Experiment gives Cu2ZnSiS4 (Pmn21) a volume of 18.26 Å³/atom (296 K, diffraction). Within DFT-PBEsol, orthorhombic CZSiS is found to have a volume of 17.5 Å³/atom.
VCo2Pt2 (space group R-3m, rhombohedral) was studied in DFT-r2SCAN, where its volume equals 13.3 Å³/atom.
Within DFT-HSE06, LuY2O4F (space group R-3m, rhombohedral) is found to have a volume of 13.7 Å³/atom.
Li2GaAlO4 (space group R3m) was studied in DFT-r2SCAN, where its volume equals 8.5 Å³/atom.